HSE06 hybrid DFT gives Er substituting for La in orthorhombic lanthanum gallate (Pnma) (1 in 8) a computed E_gap (HOMO-LUMO) of 5.505 eV, a net spin magnetization integrated over the cell of 3 μB and a largest atomic spin magnetic moment of 2.960 μB.
DFT (PBEsol) predicts that a neutral F interstitial in RaHfS3 (Amm2) (30-atom cell) has a largest displacement magnitude among host-lattice atoms of 0.879 angstrom.
MS0 gives a (110)-oriented surface of GaIrFeHf (F-43m) (4.3 Å film) (remark: doubtful: it includes the strain energy of another functional's geometry) a surface energy of 2.1 J/m^2.
HSE06 hybrid DFT gives Ga3InS6 (P1) a median optical transition energy of 7.224 eV.
r2SCAN meta-GGA gives a (11-20)-oriented surface of CsNiCl3-type rubidium cobalt trichloride (10.4 Å film) a largest atomic spin magnetic moment of 2.628 μB.
HSE06 hybrid DFT gives YPTe (P21/m) a computed band gap Eg of 0.0 eV.
DFT (PBEsol) predicts that a neutral Sb monovacancy (site 5 of 7) in Al6In2AsSb7 (P3m1) (48-atom cell, from the pure elements) (remark: doubtful) has a formation energy of 3.3 eV.
rSCAN gives a sheet of Ca2In2S5 (P-3m1) (1 layer) a computed minimum direct energy gap of 1.318 eV.
r2SCAN meta-GGA gives a neutral Pd monovacancy (4-fold site) in Pd5S2 (P-1) (28-atom cell, S-rich) a formation energy of 0.0 eV.
SCAN predicts that a (101)-oriented surface of Al2Ru (I4/mmm) (14.6 Å film) has a computed band gap Eg of 0.0 eV. In experiments on bulk Al2Ru (Fddd), the band gap is 0.3 eV (polycrystal, 95% dense, Arrhenius fit of resistivity above 500 K).
HSE06+D3 predicts that a two-dimensional crystal of Zr2HfS3Se3 (R3) (3 layers) has an average nearest-neighbor distance of 2.581 angstrom, a thickness between the outermost atoms of 15.27 angstrom and an average spacing between adjacent layers of 6.138 angstrom.
r2SCAN meta-GGA predicts that Te substituting for Bi (next to 3 Al and 1 Ga) in GaAlBi2 (R3m) (1 in 14) (remark: doubtful) has a substitution energy E_sub of -0.3 eV.
r2SCAN meta-GGA predicts that Mo substituting for Ta in TaTiBa2O6 (Fm-3m) (1 in 4) (remark: doubtful) has a spin polarization around the Fermi energy of 13.52 % and a net spin magnetization integrated over the cell of 4.298 μB.
PET-OMat-S (machine-learned potential) gives Au substituting for Pd (site 2 of 3) in Pd3RhHf4 (Pm) (1 in 12) a substitution energy E_sub of 0.3 eV.
HSE06 hybrid DFT predicts that a (11-20)-oriented surface of SnZr4C2Se (P-6m2) (6.8 Å film) has a computed band gap Eg of 0.0 eV.
PET-OMat-S+D3(BJ) (machine-learned potential) predicts that ScSbSe2Te (Cm) has a ΔEf of -0.9 eV atom⁻¹.